Calculated properties

compound & space group & system & experiment & theory & result \\
\hline
ordered Sc$_{0.25}$Al$_{0.75}$N & No. 8 & - & - & DFT-PBEsol & harmonic average of the effective mass of holes over crystal directions 2.763 mₑ \\
galena (PbS) & - & - & volume = 25.98 Å³/atom (200 K, diffraction) & rev-vdW-DF2 & average volume per atom 26.5 Å3/atom \\
Hg2SSe & P3m1 & +1% uniaxial strain along [0001] & - & DFT-PBE & E(ε) − E(0) 0.516 meV per atom; uniaxial tensile stress (negative in compression) 0.577 GPa \\
BiSbTe$_3$ & No. 11 & under biaxial strain of -0.5% in the (001) plane & - & vdW-DF-cx & calculated direct gap E$_g$,dir 0.206 eV \\
cubic NaTaO3 & Pm-3m & -1.5% uniaxial strain along [001] & unstrained NaTaO3 (Pm-3m): volume = 12.15 Å³/atom (diffraction) & SevenNet-0+D3(BJ) (machine-learned potential) & average volume per atom 12.3 Å3/atom \\
Co$_3$PtSi$_4$ & No. 38 & under biaxial strain of +1% in the (010) plane & - & DFT-PBEsol & largest Co–ligand distance in the first coordination shell 2.865 angstrom; ε$_{zz}$ (z normal to the (010) plane) -1.333 % \\
FePt$_3$ & No. 123 & under biaxial strain of +3.6% in the (001) plane & unstrained FePt3 (disordered fcc, Fm-3m): saturation moment per atom = 1 μB (disordered by cold working, low temperature) & DFT-PBE & total magnetic moment per atom 0.00 μ_B/atom \\
ScNaTe$_2$ & No. 140 & - & - & DFT-PBE & harmonic average of the effective mass of holes over crystal directions 0.533 mₑ \\
Cu$_3$PS$_4$ & No. 7 & - & - & PET-OMAD-S (machine-learned potential) & ΔH$_f$ -0.21 eV/atom \\
ordered Sc$_{0.75}$In$_{0.25}$N & No. 166 & uniaxial [0001] strain of +1.6% & - & WC & CBM effective mass 0.40 mₑ \\
ordered SnS$_{1.5}$Se$_{0.5}$ & No. 156 & - & - & PBE+D3(BJ) & harmonic average of the effective mass of holes over crystal directions 0.568 mₑ \\
face-centered tetragonal In & - & - & - & PBEsol+SOC & electronic density of states near the Fermi level (within about 0.2 eV) 0.438 states/eV per atom; mean Fermi speed 15.19 10⁵ m/s \\